Crystal  Symmetry  System  Functional  Remark  Result  measured
CaAl2Si2-type BaMg2As2  P-3m1  -  PET-MAD-S 1.6 (machine-learned potential)  -  isotropic average of the lattice thermal conductivity tensor at 300 K 5.547 W m-1 K-1; lattice thermal conductivity perpendicular to the c axis at 300 K 5.957 W m-1 K-1; lattice thermal conductivity in the c direction at 300 K 4.727 W m-1 K-1; κl,avg (300 K, no isotope scattering) 5.606 W m-1 K-1  -
ordered In0.5Al0.5N  No. 156  -  PET-OMAD-S (machine-learned potential)  -  isotropic average of the lattice thermal conductivity tensor at 300 K 78.36 W m-1 K-1; lattice thermal conductivity perpendicular to the c axis at 300 K 87.02 W m-1 K-1; lattice thermal conductivity in the c direction at 300 K 61.02 W m-1 K-1; κl,avg (300 K, no isotope scattering) 79.26 W m-1 K-1  -
ordered BeSe0.5S0.5  No. 115  2/2 superlattice  PET-OMAD-S (machine-learned potential)  -  isotropic average of the lattice thermal conductivity tensor at 300 K 67.78 W m-1 K-1; lattice thermal conductivity perpendicular to the c axis at 300 K 78.77 W m-1 K-1; lattice thermal conductivity in the c direction at 300 K 45.81 W m-1 K-1; κl,avg (300 K, no isotope scattering) 94.22 W m-1 K-1  -
Al2BP3  I-4m2  -0.5% uniaxial strain along [100]  PET-OMat-S (machine-learned potential)  -  isotropic average of the lattice thermal conductivity tensor at 300 K 46.21 W m-1 K-1; lattice thermal conductivity perpendicular to the c axis at 300 K 50.46 W m-1 K-1; κl,avg (300 K, no isotope scattering) 46.57 W m-1 K-1  -
ordered Li2Se0.75S0.25  No. 221  -  PET-OMat-S (machine-learned potential)  -  isotropic average of the lattice thermal conductivity tensor at 300 K 5.697 W m-1 K-1; κl,avg (300 K, no isotope scattering) 5.960 W m-1 K-1  -
InAlP2  P-4m2  -3.6% uniaxial strain along [100]  PET-OMat-S (machine-learned potential)  -  isotropic average of the lattice thermal conductivity tensor at 300 K 33.44 W m-1 K-1; lattice thermal conductivity perpendicular to the c axis at 300 K 37.15 W m-1 K-1; lattice thermal conductivity in the c direction at 300 K 26.01 W m-1 K-1; κl,avg (300 K, no isotope scattering) 33.53 W m-1 K-1  -
rhombohedral BaTiO3  R3m  at 7.5 GPa  PET-OMAD-S (machine-learned potential)  -  isotropic average of the lattice thermal conductivity tensor at 300 K 6.317 W m-1 K-1; lattice thermal conductivity perpendicular to the c axis at 300 K 6.068 W m-1 K-1; lattice thermal conductivity in the c direction at 300 K 6.814 W m-1 K-1; κl,avg (300 K, no isotope scattering) 6.340 W m-1 K-1  BaTiO3 (P4mm) at ambient pressure: thermal conductivity 4.8 W/(m K) (250 K), thermal conductivity 5 W/(m K) (single crystal, in the basal plane, 300 K, steady state), thermal conductivity 2.6 W/(m K) (single crystal, along c, 295 K, frequency-domain thermoreflectance)
silicon(IV) selenide  No. 122  -  PBEsol  doubtful  isotropic average of the lattice thermal conductivity tensor at 300 K 4.673 W m-1 K-1; lattice thermal conductivity perpendicular to the c axis at 300 K 4.354 W m-1 K-1; lattice thermal conductivity in the c direction at 300 K 5.312 W m-1 K-1; κl,avg (300 K, no isotope scattering) 4.869 W m-1 K-1  -